First-principles data

According to r²SCAN, wurtzite magnesium telluride (under biaxial strain of -1% in the (0001) plane) has a cell volume per atom of 33.4 Å3/atom. As measured, unstrained MgTe (P63mc) has a volume of 33.00 Å³/atom (diffraction).

According to GGA-PBE, the Dy-Co-Tl compound Dy2CoTl8 in P4/mmm, tetragonal has a cell volume per atom of 25.7 Å3/atom.

According to PET-OMat-S (machine-learned potential), the scandium lutetium aluminum oxide Sc2LuAlO6 in P-6m2, hexagonal has a cell volume per atom of 12.2 Å3/atom.

At the GGA-PBE level, the calcium lanthanum zirconium oxide CaLa2ZrO6 in P21/c, monoclinic shows a cell volume per atom of 14.9 Å3/atom.

According to r²SCAN, barium hexaboride (BaB6) in Pm-3m, cubic has a cell volume per atom of 11.1 Å3/atom. In the lab, BaB6 (Pm-3m) shows a volume of 11.11 Å³/atom (diffraction).

At the LDA level, the rhenium tungsten oxide ReW2O9 in P-3m1, trigonal (-2% uniaxial strain parallel to [11-20]) shows a cell volume per atom of 13.4 Å3/atom.

According to SevenNet-0 (machine-learned potential), ordered Hf0.25Zr0.75O2 in P4/mmm, tetragonal has a cell volume per atom of 11.3 Å3/atom.

According to PET-OMat-S+D3(BJ) (machine-learned potential), SrPbZrTiO6 in F-43m (+2.4% biaxial strain in the (001) plane) has a cell volume per atom of 13.7 Å3/atom.